Calculated properties

FeCoPtNi in Pmmm by EAM (force field) (remark: without LO-TO splitting) → highest zone-center phonon 278 cm-1
Ag1 Al2 Cu1 in P-3m1 by PET-OMAD-S (machine-learned potential) → lowest optical phonon at the zone centre (negative if imaginary) 106.7 cm⁻¹
Cu2 Mg1 in I4/mmm by r²SCAN → formation energy -0.03 eV/atom [measured: Cu2 Mg1 (Fd-3m): formation enthalpy -38.09 kJ/mol (calorimetry)]
F1 In1 O1 in Fddd, ε_biax = +0.75% in the (010) plane by PET-OMat-S (machine-learned potential) → energy relative to the unstrained cell 0.809 meV/atom, mean in-plane stress, positive in tension 1.314 GPa
Fe5Co2PtNi2 in P4/mmm by PET-OMat-S (machine-learned potential) → formation energy -0.02 eV/atom
F10 Pb3 Ti1 in Pmmm by PBEsol0 → theoretical smallest direct gap 4.047 eV
InBi in P63/mmc by PBEsol → density 8.973 g/cm³, mean distance to the nearest neighbour 3.124 Å, lattice constant a 4.163 Å, lattice constant c 7.986 Å, shortest distance from Bi to another atom 3.124 Å
La1 Na1 O6 Zr2 in Pmma by HSE06@PBE → theoretical smallest direct gap 5.583 eV
inverse perovskite Ba3PbO in Pm-3m, ε_biax = -0.8% in the (001) plane by RPBE → volume 35.0 Å³/atom [measured: unstrained Ba3PbO (Pm-3m): volume 32.54 Å³/atom (diffraction)]
PrHg2 in P6/mmm, +1.2% shear strain between [1-100] and [0001] by PBE (remark: not the ground state) → mean distance to the nearest neighbour 3.104 Å, shortest distance from Pr to its first shell of neighbours 3.376 Å, longest distance from Pr to its first shell of neighbours 3.432 Å
N2 O1 Zr2 in I4/mmm by PBEsol → lattice constant a 3.991 Å, lattice constant c 11.02 Å, density 4.283 g/cm³, mean distance to the nearest neighbour 2.035 Å, shortest distance from N to its first shell of neighbours 2.149 Å, longest distance from N to its first shell of neighbours 2.149 Å
Au1 Na1 O8 Re2 in I-4, at a pressure of 4.5 GPa by BLYP → electron effective mass 0.79 m_e
Hf1 S8 Ta2 Zr1 in P2/m, uniaxial strain ∥ [010]: -2% by PBE → theoretical band gap 0.00 eV
Cr1 Sb1 in P63/mmc, in the TiSb lattice by PBE → magnetic moment 1.51 μB/atom
In4BSb5 in R3m by PET-OMat-S (machine-learned potential) → bulk modulus 42 GPa
chalcopyrite CuAlSe2 in I-42d by PBEsol (remark: doubtful) → static dielectric constant 10.2 [measured: static permittivity 8.28 (in the basal plane, polarised infrared reflectivity)]
Ba2 Hf1 O6 Zr1 in Fm-3m by PBEsol → formation energy -3.44 eV/atom
wurtzite ZnO in P63mc, ε_biax = -2.4% in the (0001) plane by SevenNet-l3i5+D3(BJ) (machine-learned potential) → volume 11.9 Å³/atom [measured: unstrained ZnO (P63mc): volume 11.90 Å³/atom (298 K, diffraction)]
YScAlN3 in P3m1, +1.5% biaxial strain in the (0001) plane by PBE → volume 11.8 Å³/atom
O4 S1 Sn1, 2D sheet, strained -0.5% along both in-plane axes by PBEsol → mean distance to the nearest neighbour 1.602 Å, height between the outermost atoms 4.885 Å, shortest distance from Sn to its first shell of neighbours 2.174 Å, longest distance from Sn to its first shell of neighbours 2.184 Å
Sr2AlNbO6 in P4/mmm, -2% biaxial strain in the (100) plane by r²SCAN → energy relative to the unstrained cell 12.02 meV/atom, mean in-plane stress, positive in tension -8.360 GPa
SnZrGe2 in P3m1 by PET-OMAD-S (machine-learned potential) → elastic constant C44 20.59 GPa, Poisson's ratio (Hill average) 0.434
Ba3ZrSn2O9 in P4/mmm, +2.4% biaxial strain in the (001) plane, other dimensions held by rigid-ion Morse (force field) → energy relative to the unstrained cell 18.59 meV/atom, mean in-plane stress, positive in tension 8.105 GPa
Al1 B4 Ta1 in Pmmm by MACE-MPA-0 (machine-learned potential) → volume 8.9 Å³/atom
Hg1 Mg1 Se2 in R3m, ε_biax = -0.8% in the (0001) plane by vdW-DF-C09 → energy relative to the unstrained cell 0.852 meV/atom, mean in-plane stress, positive in tension -0.605 GPa
Ba2 O6 Ti1 Zr1 in Pmm2, ε_biax = -3% in the (001) plane by SevenNet-0+D3(BJ) (machine-learned potential) → volume 13.9 Å³/atom
Cd3GaN in Pm-3m by PET-OMat-S (machine-learned potential) → shear modulus (Hill average) 9.48 GPa, Young's modulus (Hill average) 27.11 GPa, elastic constant C11 76.23 GPa, elastic constant C12 57.99 GPa, elastic constant C44 9.73 GPa, Poisson's ratio (Hill average) 0.429
Ge2 Ni5 Pd3 Si2 in P3m1 by PBE (remark: doubtful: it includes the strain energy of another functional's geometry) → formation energy -0.35 eV/atom
C1 Sn1 in R-3m by PBE → elastic constant C33 216.2 GPa, elastic constant C44 12.54 GPa
Cu1 Se1 in P4/nmm by MACE-MPA-0 (machine-learned potential) (remark: doubtful: it includes the strain energy of another functional's geometry) → formation energy -0.06 eV/atom [measured: Cu1 Se1 (P63/mmc): formation enthalpy -39.5 kJ/mol (298 K)]
N1 V1 in Fm-3m, at a pressure of 9 GPa by PBE → density of states at the Fermi level 0.875 states/eV per atom, mean Fermi velocity 4.473 10⁵ m/s, shear modulus (Hill average) 174.3 GPa, Young's modulus (Hill average) 449.5 GPa, elastic constant C11 704.2 GPa, elastic constant C12 181.1 GPa [measured: N1 V1 (Fm-3m): C11 533 GPa (film, line-focus acoustic microscopy); N1 V1 (NaCl type, Fm-3m) at ambient pressure: shear modulus 142 GPa; N1 V1 (cubic, Fm-3m): C12 142 GPa (epitaxial single-crystal film on MgO(001), 2.6 um thick, SAW velocity directional variation); N1 V1 (cubic, Fm-3m) at ambient pressure: Young's modulus 380 GPa (298 K)]
HfZrGe2O8 in Pmmm, +2% biaxial strain in the (001) plane by PBEsol → hole mass (harmonic mean over directions) 2.022 m_e